Formula & Symmetry & Case & Method & Remark & Result & experiment \\
\hline
Rb$_{2}$CuInBr$_{6}$ & I4/m & - & HSEsol & - & calculated band gap 1.1 eV & - \\
Rb$_{2}$SbCl$_{6}$ & P4/mmm & - & PBE & - & volume 32 Å³/atom & Rb2SbCl6 (Fm-3m): volume 28.96 Å³/atom (293 K, diffraction) \\
RhIrO$_{4}$ & P2$_{1}$/c & - & PBEsol, at 300 K with vibrations & - & volume at 300 K with vibrations by PBEsol 10.47 Å³ per atom & - \\
KCrOF$_{2}$ & P4/mmm & - & PBE & - & net magnetic moment 0.6 μB/atom & - \\
Lu2Cd & P63/mmc & - & r2SCAN & - & calculated band gap 0.0 eV & - \\
titanite-type CaGe$_{2}$O$_{5}$ & C2/c & - & r2SCAN & - & density 4.83 g/cm³; energy above competing phases -10 meV/atom; cohesive energy 5.29 eV/atom & CaGe2O5 (phase not stated): density 4.86 g/cm³ \\
Na$_{2}$Co$_{5}$I$_{12}$ & P2/m & - & r2SCAN+U & the magnetic order is undecided & largest atomic moment 2.65 μB; magnetisation 0.05 T; lead of parallel spins over the best other order -1 meV per magnetic atom & - \\
RaSrHfO$_{4}$ & C2/m & - & TASK & - & calculated excess of the least direct gap over the band gap in TASK 0.00 eV & - \\
Li$_{2}$CaZrF$_{8}$ & I-4 & - & HSE06 & - & volume 12 Å³/atom & - \\
strontium fluoroberyllate & I4$_{1}$/amd & - & r2SCAN0 & - & net magnetic moment 0.0 μB/atom & - \\
thallium manganese chloride & Pnma & - & r2SCAN+U & - & formation energy -1.5 eV/atom & - \\
ScCrHfO$_{5}$ & Cmc2$_{1}$ & - & PBE & - & largest atomic moment 2.34 μB; magnetisation 0.00 T; lead of parallel spins over the best other order 0.0 meV per magnetic atom & - \\
cesium oxide & Pnma & - & r2SCAN & - & calculated band gap 1.0 eV & Cs2O (R-3m): band gap 2.0 eV (approximate) \\
LiTlBaMgF6 & F-43m & - & an optimally tuned hybrid with spin-orbit coupling & - & calculated band gap 8.1 eV & - \\
Sr2ZnP2 & Pmmn & - & HSE06 & - & calculated least direct gap 1.08 eV & - \\
Ti$_{5}$ZnGa$_{2}$ & I4/mcm & - & r2SCAN & - & volume 16 Å³/atom & - \\
FeTiOsO$_{6}$ & P312 & - & r2SCAN & - & self-consistent anisotropy field in r2SCAN 171.7 T; self-consistent magnetic hardness κ in r2SCAN 18.66; self-consistent bound on the energy product in r2SCAN 12 kJ/m³; magnetisation μ0M in r2SCAN 0.25 T & - \\
Rb$_{2}$NbCl$_{6}$ & I4/mmm & - & r2SCAN+rVV10 & - & volume 27 Å³/atom & - \\
CsScBr$_{3}$ & P6$_{3}$/mmc & - & r2SCAN+rVV10 & - & largest atomic moment 0.35 μB; magnetisation 0.00 T; size of the spin polarisation at Fermi level 0.0 %; lead of parallel spins over the best other order -6 meV per magnetic atom & - \\
Sn$_{3}$S$_{13}$ & Cm & metal: Li, role: cathode & r2SCAN+rVV10 & - & mean voltage with Li down to 1.5 V 2.09 V; capacity for Li down to 1.5 V 902 mAh/g; change of volume with Li down to 1.5 V 78 % & - \\
CuNi4O5 & I4/m & - & r2SCAN+U & - & volume 9 Å³/atom & - \\
V$_{5}$F$_{16}$ & C2/m & - & the learned potential PET-OMATPES, at its own relaxed structure and not DFT's & - & volume in a learned potential, at its own relaxed structure 18.06 Å³ per atom; formation energy in a learned potential, at its own relaxed structures -3.168 eV per atom; energy above rivals in a learned potential, at its own relaxed structures 41 meV per atom & - \\
NpCoGa$_{5}$ & P4/mmm & - & r2SCAN & - & largest atomic moment 3.46 μB; magnetisation 0.00 T; size of the spin polarisation at Fermi level 0.0 %; lead of parallel spins over the best other order -150 meV per magnetic atom & - \\
MgMnNiGa & F-43m & - & PBE & - & volume 14 Å³/atom & - \\